Ni5HfO4(BO3)2 (Pnma): calculated and measured properties

Volume. Calculations give 9.77 Å³/atom with r²SCAN+U. In the lab it is 9.78 Å³/atom (diffraction).